Simulation summary

C₂H₆N₄Se₂ (space group No. 14) | rVV10 | mean electron effective mass: 3.31 m_e
ordered In₀.₅Ga₀.₅P (space group No. 156) | r2SCAN | mean electron effective mass: 0.18 m_e; vs measured: In0.5Ga0.5P (alloy, F-43m): electron mass 0.092 m_e (film, optically detected cyclotron resonance)
Ca₃Ga₂O₆ (space group No. 139) | r2SCAN | mean electron effective mass: 0.40 m_e
SiC (space group P3m1) | LDA | mean electron effective mass: 0.34 m_e; vs measured: SiC (α, P63mc): electron mass 0.6 m_e (averaged effective mass)
C₆H₁₈Si₂Se (space group No. 15) | SG4 | mean electron effective mass: 0.52 m_e
SrZrN₂ (space group No. 122), under 3 GPa | PBEsol | mean electron effective mass: 0.62 m_e
Mg₄CdZnS₆ (space group No. 10) | optB86b-vdW | mean electron effective mass: 0.31 m_e
C₄H₅N₃O₅ (space group No. 2), (001) in-plane biaxial strain of -3.6% | rVV10 (remark: doubtful) | mean electron effective mass: 5.46 m_e
C10H6Cl2N2S2 (space group P-1), at 2 GPa | r2SCAN | mean electron effective mass: 0.89 m_e
ordered Hf₀.₂₅Zr₀.₇₅O₂ (space group No. 12), same cell size and shape as HfTi₃O₈ | revTPSS (remark: doubtful: a control may not isolate what it is meant to, or may not be quite as described) | mean electron effective mass: 0.64 m_e
chalcopyrite LiGaTe2 (space group I-42d) | PBEsol (remark: doubtful) | mean electron effective mass: 0.50 m_e
C₆FI₂N₃O₆ (space group No. 5), under 2 GPa | r2SCAN+D3(BJ) (remark: doubtful: two programs disagree under rVV10) | mean electron effective mass: 3.79 m_e
As₄SeO₇ (space group No. 2) | r2SCAN+D3(BJ) (remark: doubtful) | mean electron effective mass: 1.42 m_e
K₂HgSnSe₄ (space group No. 121) | HLE16 | mean electron effective mass: 0.65 m_e
Pb₃GeO₅ (space group No. 215) | PBEsol | mean electron effective mass: 0.22 m_e
C₅H₅BrClN (space group No. 29), under 0.5 GPa | r2SCAN+D3(BJ) | mean electron effective mass: 3.11 m_e
Sr₂ZrSnO₆ (space group No. 25) | PBEsol | mean electron effective mass: 0.36 m_e
ordered Mg₀.₂Cd₀.₄Zn₀.₄O (space group No. 1), (001) in-plane biaxial strain of -2% | PBEsol (remark: doubtful: it relaxed to a cell whose proportions differ from the given one's by over 8%) | mean electron effective mass: 0.11 m_e
Lu₂S₃ (lutetium sulfide) (space group No. 62), same cell size and shape as Bi₂S₃ | r2SCAN+D3(BJ) | mean electron effective mass: 0.81 m_e
CH₆BF₄N₃ (space group No. 160) | LDA (remark: doubtful) | mean electron effective mass: 0.88 m_e
RhTeCl (space group No. 12), shear strain of +3.6% between the [001] and [010] directions | r2SCAN+rVV10 (remark: doubtful) | mean electron effective mass: 0.46 m_e
Tl4O5Te (space group I4/m) | r2SCAN | mean electron effective mass: 0.38 m_e
C10H6As4Se4 (space group Fmmm) | r2SCAN+D3(BJ)-ATM | mean electron effective mass: 0.41 m_e
hcp argon (space group No. 194) | r2SCAN+rVV10 | mean electron effective mass: 0.54 m_e; vs measured: Ar (solid, Fm-3m): electron mass 0.45 m_e (from Wannier series of CH3I impurity, impurity exciton spectra)